Computed values

Crystal  Symmetry  System  Method  Remark  Result  expt.
B6N5Sb  R32, rhombohedral  -  rev-vdW-DF2  doubtful  CBM effective mass 0.92 m₀  -
Hf2ZrGeS8  R3m, rhombohedral  -  DFT-PBEsol  -  theoretical VBM–CBM gap 0.00 eV  -
Ag2LiCl2Br  P3m1, trigonal  +1.5% (0001) biaxial strain  DFT-PBE  -  E_strain 1.092 meV per atom; average in-plane normal stress (+ tensile, − compressive) 0.473 GPa  -
ReSSe  P-1, triclinic  +1% (001) biaxial strain  DFT (LDA)  -  theoretical VBM–CBM gap 0.93 eV  unstrained ReSSe (alloy, P-1): optical gap 1.39 eV (exciton peak in optical absorption)
LiPF6  R-3, rhombohedral  -  DFT-PBE  without LO-TO splitting  maximum zone-center phonon frequency (no LO-TO splitting) 771 cm⁻¹  -
CdCl2-type CoCl2  R-3m, rhombohedral  uniaxially strained by -0.8% along [11-20]  rVV10  -  unit cell dimension c 17.08 Å; density ρ 3.464 g/cm³; average nearest-neighbor distance ⟨d_NN⟩ 2.449 Å; minimum first-shell distance around Cl 2.449 Å; longest center-to-vertex distance in the Cl coordination polyhedron 2.461 Å; average Poisson strain 0.250 %  unstrained CoCl2 (CdCl2 type, R-3m): a = 3.553, c = 17.41 Å (298 K); unstrained CoCl2 (R-3m): density 3.356 g/cm³ (given as specific gravity)
MgCd3Se4  P3m1, trigonal  -  DFT-PBE  -  V/N 29.1 Å^3/atom  -
CrPS4  -  two-dimensional structure  DFT (LDA)  -  max. atomic spin moment m_s 2.602 μ_B  -
H3Cu2O3Br  R-3m, rhombohedral  -  DFT (r2SCAN)  -  density ρ 4.316 g/cm³; average nearest-neighbor distance ⟨d_NN⟩ 1.345 Å; unit cell dimension a 6.984 Å; unit cell dimension c 14.10 Å  CuBr2(Cu(OH)2)3 (phase not stated): density 4 g/cm³
cubic CdTe  -  -  HSE06@PBE  -  theoretical VBM–CBM gap 1.26 eV  band gap 1.44 eV (β, 300 K)
calcite-type GaBO3  -  -  DFT (r2SCAN)  -  lowest zone-centre optic mode frequency (negative when imaginary) 222.7 cm⁻¹  -
GdLuO3  P3m1, trigonal  keeping the LaLuO3 lattice  DFT (r2SCAN)  -  max. atomic spin moment m_s 6.753 μ_B  -
In2GaAl2P5  Cm, monoclinic  +2.25% (100) biaxial strain  HSE06@PBE  -  theoretical VBM–CBM gap 2.10 eV  -
2H-ZnS  -  -1.6% (0001) biaxial strain  DFT-PBEsol  -  unit cell dimension a 3.723 Å; unit cell dimension c 6.274 Å; density ρ 4.297 g/cm³; average nearest-neighbor distance ⟨d_NN⟩ 2.301 Å; minimum first-shell distance around Zn 2.301 Å; longest center-to-vertex distance in the Zn coordination polyhedron 2.315 Å  unstrained ZnS (wurtzite 2H, P63mc): density 4.089 g/cm³ (X-ray density); unstrained ZnS (wurtzite, P63mc): a = 3.82, c = 6.26 Å (300 K)
Ti4NiP  P4/mcc, tetragonal  -  PET-OMat-S (machine-learned potential)  -  elastic constant C44 64.55 GPa; ν (Hill average) 0.329; polycrystalline longitudinal sound velocity 6.388 km/s; v_t (polycrystal) 3.226 km/s; elastic Debye temperature θ_D 439.3 K  -
wurtzite MgO  P63mc, hexagonal  at a pressure of 1.5 GPa  DFT-PBEsol  -  static dielectric constant ε_0 6.9  MgO (periclase, Fm-3m) at ambient pressure: static permittivity 9.8
Mg2Cd2SeTe3  Cm, monoclinic  uniaxially strained by -1.6% along [001]  DFT-PBEsol  -  E_strain 0.969 meV per atom; uniaxial stress (+ tensile, − compressive) -0.553 GPa  -
BaSrSi4  P-3m1, trigonal  -  r2SCAN+rVV10  -  electronic DOS in a window of about ±0.2 eV centered on the Fermi energy 0.238 states/eV per atom  -
NbCu  P63/mmc, hexagonal  -  DFT (r2SCAN)  doubtful: it includes the strain energy of another functional's geometry  E_f 0.57 eV/atom  -
AlBN2  C2/m  -  rev-vdW-DF2  -  V/N 10.9 Å^3/atom  -
La4HfZr2O12  R-3  +2% uniaxial strain along [11-20]  DFT-PBEsol  -  CBM effective mass 1.33 m₀  -
orthorhombic CsPbBr3  -  -  DFT (LDA)  doubtful: it includes the strain energy of another functional's geometry  E_f -1.52 eV/atom  -
W2SSe3  P3m1, trigonal  -  r2SCAN+rVV10  -  theoretical VBM–CBM gap 0.90 eV  -
HfZrTiSiO8  P2  +1% biaxial strain in the (100) plane  DFT (r2SCAN)  doubtful  m_h* (harmonic average over directions) 2.802 m₀  -
Ba2NbSnO6  P4/mmm, tetragonal  +0.75% (001) biaxial strain  DFT-PBE  -  unit cell dimension a 4.233 Å; unit cell dimension c 8.441 Å; density ρ 6.392 g/cm³; average nearest-neighbor distance ⟨d_NN⟩ 2.242 Å; minimum first-shell distance around Nb 1.958 Å; longest center-to-vertex distance in the Nb coordination polyhedron 2.117 Å  -
Cd2ZnTe3  Cm, monoclinic  -  RPBE  doubtful: it includes the strain energy of another functional's geometry  E_f -0.49 eV/atom  -
C14 Laves phase TiFe2  -  -1.6% (0001) biaxial strain  PET-OMat-S (machine-learned potential)  -  E_strain 4.786 meV per atom; average in-plane normal stress (+ tensile, − compressive) -3.829 GPa  -
SrZrN2  R-3m  -  DFT (LDA)  -  theoretical VBM–CBM gap 0.15 eV  -
CuSiSb2  P4/mmm, tetragonal  at a pressure of 6 GPa  DFT-PBEsol  doubtful  average Fermi velocity 10.30 10⁵ m/s  -
TiGeO4  P-421m  on the lattice of SnGeO4  DFT (LDA)  -  CBM effective mass 1.57 m₀  -
Heusler Ru2FeSn  -  +2.4% (001) biaxial strain  DFT-PBEsol  -  density ρ 10.52 g/cm³; average nearest-neighbor distance ⟨d_NN⟩ 2.684 Å; minimum first-shell distance around Ru 2.684 Å; longest center-to-vertex distance in the Ru coordination polyhedron 2.684 Å; lattice strain Δd/d_0 of the (001) planes -2.430 %  -
Fe3Co2Mn  P4/mmm, tetragonal  -  DFT-PBE  -  total magnetic moment per atom 2.05 μB per atom  -